First-principles data

Calculations on a (1 1 0) slab of Cu4OSe (P-43m) (t_film = 9.9 Å) with GGA-PBEsol yield a mean distance to the nearest neighbour of 1.968 Å, a distance between the film's outermost nuclei of 6.424 Å and a shortest distance between two atoms of 1.867 Å.
Calculations on Li2LuIn (Fm-3m) with GGA-PBEsol yield a density of states within about 0.4 eV of the Fermi level of 0.248 states/eV per atom.
With PW91, we obtain for neutral antisite carbon on the silicon sublattice (site 2 of 2) in SnSi2C3 (P3m1) (24-atom supercell, referenced to the pure elements) a defect formation energy of 4.7 eV.
Calculations on a (001) film of LiTiO2 (about 8 Å thick, with In for the outermost Ti) with WC yield a work function of 3.5 eV.
With MACE-MPA-0 (machine-learned potential), we obtain for the (010) surface of Y2HfSiO7 (Cm) (4.6 Å film) a surface energy of 1.4 J/m².
Calculations on a 2D sheet of hafnium trisulphide with r²SCAN yield an electron affinity of 4.7 eV.
With PBE+D3(BJ), we obtain for boron monophosphide (Imm2) (at a (110) biaxial strain of -1.2%) a theoretical widest gap near the Fermi level of 1.078 eV and a theoretical gap between filled and empty levels of 1.078 eV. Measurements on unstrained BP (F-43m) find a band gap of 2.0 eV (300 K).
Calculations on SnGeSi6 (Cm) with GFN1-xTB (tight binding) yield a shear modulus (Hill average) of 39.48 GPa, a Young's modulus (Hill average) of 102.4 GPa, an energy of mixing from GeSi3 and SnSi3 in the C2/m structure of -34.69 meV/atom, a Poisson's ratio (Hill average) of 0.296, a Vickers hardness (empirical estimate) of 5.961 GPa and a longitudinal speed of sound in a polycrystal of 6.510 km/s.
With GGA-PBEsol, we obtain for a (0 1 0) slab of GST225 (Cm) (t_film = 9.0 Å) a mean distance to the nearest neighbour of 2.795 Å, a distance between the film's outermost nuclei of 6.575 Å and a shortest distance between two atoms of 2.693 Å.
With GGA-PBE, we obtain for carbon replacing nitrogen in TaNbN2 (P-6) (dopant: C, 16.7%) a density of states within about 0.4 eV of the Fermi level of 0.129 states/eV per atom.
With r²SCAN, we obtain for a neutral nickel interstitial in hexagonal perovskite rubidium nickel trichloride (simulation box of 30 atoms) a theoretical widest gap near the Fermi level of 0.723 eV and a theoretical gap between filled and empty levels of 0.127 eV.
With GGA-PBEsol, we obtain for manganese replacing indium in Hf3InN4 (Pm-3m) (1-in-4 replacement) a lattice constant a of 4.518 Å, a mean distance from the doped site to its 6 nearest neighbours of 2.244 Å and a change in volume per atom of -1.903 %.